Calculated properties

crystal & symmetry & case & observed & functional & remark & highest zone-center phonon frequency [cm-1] \\
\hline
ZnMgO₂ & P3m1 & +3% uniaxial strain along [11-20] & - & DFT-PBEsol & without LO-TO splitting & 533 \\
ZnO & - & +1% uniaxial strain along [0001] & ZnO (P63mc): highest zone-centre phonon = 552 cm⁻¹ (the silent B1 mode, at 10 K, by inelastic neutron scattering, on a single crystal) & DFT-PBE & without LO-TO splitting & 508 \\
InAs & - & +2% uniaxial strain along [111] & unstrained InAs (F-43m): highest zone-centre phonon = 214.8 cm⁻¹ & PET-MAD-S 1.6+D3(BJ) (machine-learned potential) & without LO-TO splitting & 209 \\
rutile GeO₂ & P4₂/mnm & +4.5% shear strain between [100] and [001] & unstrained GeO2 (rutile-type, P42/mnm): highest zone-centre phonon = 873 cm⁻¹ (300 K, micro-Raman spectroscopy) & DFT-PBE & without LO-TO splitting & 788 \\
GaScO₃ & Pm3̄m & - & - & MACE-MPA-0+D3(BJ) (machine-learned potential) & without LO-TO splitting & 783 \\
K₂Sb₂Al₂O₇ & P3̄m1 & +2.4% shear strain between [1-100] and [0001] & - & r2SCAN+D3(BJ)-ATM & without LO-TO splitting & 1012 \\
AlTi & P6̄m2 & +1.6% biaxial strain in the (11-20) plane & - & EAM (force field) & without LO-TO splitting & 260 \\
Os₂HoGe₂ & I4/mmm & - & - & MACE-MPA-0 (machine-learned potential) & without LO-TO splitting & 258 \\
cubic diamond (C) & - & - & highest zone-centre phonon = 1332 cm⁻¹ (diamond, single crystal, T2g, Raman) & PET-OMat-S (machine-learned potential) & without LO-TO splitting & 1244 \\
AlGaAsSb & R3m & +1% biaxial strain in the (0001) plane & - & PBE+D3(BJ) & without LO-TO splitting & 358 \\
PtSeTe & P3m1 & - & - & PBE+D3(BJ) & without LO-TO splitting & 188 \\
Zn₂AgCo & P4/mmm & -0.5% biaxial strain in the (001) plane & - & PET-MAD-S 1.6 (machine-learned potential) & without LO-TO splitting & 244 \\
Ni₂PtPd & P2/m & - & - & EAM (force field) & without LO-TO splitting & 272 \\
tetragonal GaAgS₂ & - & at 2 GPa & GaAgS2 (I-42d) at ambient pressure: highest zone-centre phonon = 368 cm⁻¹ (a transverse E mode) & DFT-PBEsol & without LO-TO splitting & 366 \\
Nb₂CN & R3̄m & +1.6% uniaxial strain along [0001] & - & DFT-r2SCAN & without LO-TO splitting & 676 \\
Ba3Zr2HfO9 & P4/mmm & - & - & SevenNet-0 (machine-learned potential) & without LO-TO splitting & 718 \\
Ti₃WSi₄ & Pmm2 & - & - & PET-MAD-S 1.6 (machine-learned potential) & without LO-TO splitting & 429 \\
1T-HfSe2 & P-3m1 & +3.6% shear strain between [11-20] and [0001] & - & PBE+D3(BJ) & without LO-TO splitting & 220 \\
beta-Sn₃N₄ & P6₃/m & - & - & PET-OMAD-S (machine-learned potential) & without LO-TO splitting & 755 \\
Al₂NP & P3m1 & -1.5% biaxial strain in the (10-10) plane & - & MACE-MPA-0 (machine-learned potential) & without LO-TO splitting & 664 \\
GeI₂ & - & two-dimensional structure & - & CHGNet 0.3.0 (machine-learned potential) & without LO-TO splitting & 107 \\
FeCo & Pm3̄m & +2% uniaxial strain along [111] & - & DFT-PBEsol & without LO-TO splitting & 251 \\
VFeAs₂ & P3̄m1 & - & - & PET-OMat-S (machine-learned potential) & without LO-TO splitting & 284 \\
In₄PAs₃ & Amm2 & - & - & GFN1-xTB (tight binding) & without LO-TO splitting & 321 \\
Zn3CS & P3m1 & - & - & MACE-MPA-0 (machine-learned potential) & without LO-TO splitting & 304 \\
B2 AgLa & - & - & - & PET-OMat-S (machine-learned potential) & without LO-TO splitting & 95 \\
TiSSe & P3m1 & on the lattice of ZrSSe & - & PBE+D3(BJ) & without LO-TO splitting & 291 \\
Si₃Ge₂Sn & P3m1 & +2.4% biaxial strain in the (0001) plane & - & DFT (LDA) & without LO-TO splitting & 425 \\
MoTaN₂ & P6₃/mmc & - & - & MACE-MPA-0 (machine-learned potential) & without LO-TO splitting & 523 \\
rutile TiO2 & P42/mnm & - & highest zone-centre phonon = 826 cm⁻¹ (rutile, B2g, highest Raman-active mode) & GFN1-xTB (tight binding) & without LO-TO splitting & 669 \\
rock-salt SrTe & Fm-3m & - & - & DFT-PBE & without LO-TO splitting & 111 \\
GeSSe & - & two-dimensional structure & - & DFT (LDA) & without LO-TO splitting & 354 \\